## hexagonal-diamond Ge [P63/mmc]
AM05 results
remark: without LO-TO splitting
ω_max(Γ): 301 cm^-1
observed: highest zone-centre phonon = 299 cm⁻¹ (4-layer polytype, powder, Raman)

## NiAs-type TiS, +1.5% biaxial strain in the (0001) plane
LDA results
average volume per atom: 14.2 Å3/atom
observed: unstrained TiS (P63/mmc): volume = 15.18 Å³/atom (diffraction)

## VNbO₄ [Cmmm], +3% biaxial strain in the (010) plane, other dimensions held
PBE+rVV10L results
N(E) within ~0.2 eV of EF: 0.571 states/eV per atom
spin polarization near the Fermi level: 86.33 %
largest atomic spin magnetic moment: 1.599 μ_B

## Li₄Au₂InSn [R3m]
PBEsol results
average volume per atom: 16.6 Å3/atom

## YCd₄SbO₄ [P4/mmm]
LDA results
average volume per atom: 17.2 Å3/atom

## In₂GaP₃ [P3m1], on the lattice of In2GaAs3
HSE06 results
calculated electronic band gap: 0.37 eV

## InGaPAs [R3m]
PBE+D3(BJ) results
G_VRH: 35.76 GPa
E_VRH: 90.78 GPa
C11: 118.7 GPa
C12: 41.36 GPa
C13: 34.21 GPa

## Zr₂In₃Al₃ [P4̄m2], -1.5% uniaxial strain along [001]
PET-OMAD-S (machine-learned potential) results
average volume per atom: 19.2 Å3/atom

## Ba₂TiSnO₆ [P4/mmm]
PBE results
ΔEf: -2.63 eV atom⁻¹

## Ti₂CoCu [P4/mmm]
revPBE results
remark: doubtful: it includes the strain energy of another functional's geometry
ΔEf: -0.15 eV atom⁻¹

## SiO₂ [I4/mmm]
HSE06@PBE results
calculated electronic band gap: 7.10 eV
observed: SiO2 (phase not stated): band gap = 9.0 eV (300 K)

## ZrTiSn₂S₈, sheet, +3% biaxial strain in its plane
HSEsol results
IP: 7.38 eV

## Ga3Sc2AlPN5 [P3], +3% biaxial strain in the (11-20) plane
LDA results
electron effective mass: 0.72 m_0

## B2PN [P-4m2]
PBE+D3 results
electron effective mass: 0.30 m_0

## InGa2P3 [Imm2], at 4 GPa
HSE06@PBE results
calculated electronic band gap: 2.10 eV

## ZnSnF₆ [Pm], -4.5% biaxial strain in the (100) plane
r²SCAN+rVV10 results
E(ε) − E(0): 20.34 meV atom⁻¹
half-trace of the in-plane stress tensor (compression negative): -4.824 GPa

## SnZrO₃ [R3m], -0.5% biaxial strain in the (0001) plane
PBE+D3(BJ)-ATM results
static k value: 26.6

## SnGeSb₄Te₈, sheet, +0.8% uniaxial strain in its plane, at right angles to a shortest lattice vector
HSE06 results
remark: doubtful
conduction band minimum below the vacuum level: 5.04 eV

## BiSbS₃, sheet
PBEsol results
remark: doubtful
conduction band minimum below the vacuum level: 5.39 eV

## MgCdTe₂ [P4̄m2]
PBEsol results
static k value: 9.5

## rock-salt HfC [Fm-3m]
AM05 results
average volume per atom: 12.2 Å3/atom

## Ga₅P₂As₃ [R3m], +2.25% uniaxial strain along [11-20], other dimensions held
PBE+D3(BJ) results
electron effective mass: 0.05 m_0

## AuGaSe₂ [P3m1]
LDA results
average volume per atom: 24.4 Å3/atom

## Sn₃SiO₈ [R3̄]
HSE06@PBE results
calculated electronic band gap: 2.95 eV